Calculated properties

formula  space group  system  method  remark  result  measured
ordered Bi2Se1.5Te1.5  -  2D form  hybrid DFT (HSE06)  -  ionization potential 6.06 eV  -
O3SrZr  P4/mbm, No. 127  -  DFT-PBEsol  -  density 5.464 g/cm³; mean distance to the nearest neighbour 2.190 Å; lattice constant a 5.748 Å; lattice constant c 4.173 Å; shortest distance from Zr to another atom 2.086 Å  O3SrZr (Pnma): density = 5.48 g/cm³
BiGeSbSe4  I-4m2, No. 119  -  PET-OMat-S (machine-learned potential)  -  lowest optical phonon at the zone centre (negative if imaginary) -118.6 cm⁻¹  -
BiKO2  R-3m, No. 166  in the RbBiO2 lattice  DFT-PBEsol  -  hole mass (harmonic mean over directions) 2.494 m_e; shear modulus (Hill average) 32.13 GPa; Young's modulus (Hill average) 80.56 GPa; elastic constant C11 122.9 GPa; elastic constant C12 37.38 GPa  -
PbCdSnTe3  Cm  +3% uniaxial strain along [100]  PET-OMat-S (machine-learned potential)  -  volume 33.5 Å³ per atom  -
La2YAlO6  P3m1  -  AM05  -  volume 13.6 Å³ per atom  -
ReW3  P2/m, No. 10  under biaxial strain of +2% in the (001) plane  PET-MAD-S 1.6 (machine-learned potential)  -  volume 16.0 Å³ per atom  -
Cs2MnNiI6  P-3m1  -  DFT-PBE  -  mean electron mass 1.60 electron masses  -
ordered Sn0.5Ge0.5O2  P2/c, No. 13  under biaxial strain of +2% in the (001) plane  DFT-PBE  -  lattice constant a 4.710 Å; lattice constant b 5.715 Å; lattice constant c 4.986 Å; density 6.324 g/cm³; mean distance to the nearest neighbour 1.937 Å; shortest distance from Ge to its first shell of neighbours 1.906 Å  -
L12 AuAg3  Pm-3m  -  DFT (r2SCAN)  without LO-TO splitting  top optical phonon 160 cm⁻¹  -
ordered In0.5Ga0.5N  R3m, No. 160  -  GFN1-xTB (tight binding)  -  volume 14.9 Å³ per atom  -
GeO8Zr3  I-42m, No. 121  under biaxial strain of +1.6% in the (001) plane  DFT (LDA)  -  volume 10.8 Å³ per atom  unstrained GeO8Zr3 (I-42m): volume = 10.91 Å³/atom (diffraction)
CuGaO4Si  Cc, No. 9  (001) in-plane biaxial strain of +1%, no out-of-plane cell relaxation  DFT-PBE  -  mean electron mass 1.46 electron masses  -
As5GaIn5P  P3m1, No. 156  under biaxial strain of +0.75% in the (0001) plane  DFT-PBEsol  -  strain normal to the (0001) plane -0.441 %  -
MoN2Ru  Cmc2_1, No. 36  under biaxial strain of +2% in the (001) plane  DFT-PBE  -  volume 10.2 Å³ per atom  -
ZnSc2O4  Fd-3m  -  DFT (LDA)  -  hole mass (harmonic mean over directions) 0.939 m_e  -
Cr2AgTe4  Fd-3m  -  DFT-PBE  -  density of states within about 0.4 eV of the Fermi level 0.322 states/eV per atom; spin polarisation near the Fermi level 37.43 %; largest spin moment on one atom 2.716 μB  -
AsCu6Pt  Fm-3m, No. 225  -  DFT-PBE  -  density of states at the Fermi level 0.384 states/eV per atom; shear modulus (Hill average) 42.99 GPa; Young's modulus (Hill average) 117.3 GPa; elastic constant C11 179.8 GPa; elastic constant C12 126.0 GPa; elastic constant C44 58.86 GPa  -
InNiO3  P6_3/mmc, No. 194  -  DFT-PBE  -  volume 11.4 Å³ per atom  -
Mg5SSe2Te2  Imm2, No. 44  -  DFT (LDA)  -  mean electron mass 0.18 electron masses  -
IrPtSi2  Pmn21  +1.5% shear strain between [010] and [100]  DFT-PBE  -  density of states within about 0.2 eV of the Fermi level 0.129 states/eV per atom  -
SiGe  R-3m  +3% biaxial strain in the (10-10) plane  PET-OMat-S (machine-learned potential)  -  energy relative to the unstrained cell 18.85 meV/atom; mean in-plane stress, positive in tension 4.372 GPa  -
Al5Mo  P6_322, No. 182  -  DFT (r2SCAN)  -  density of states within about 0.4 eV of the Fermi level 0.175 states/eV per atom  -
Hf5N6Zr  C2/m, No. 12  -  DFT-PBEsol  -  shortest distance from Zr to its first shell of neighbours 2.285 Å; longest distance from Zr to its first shell of neighbours 2.288 Å  -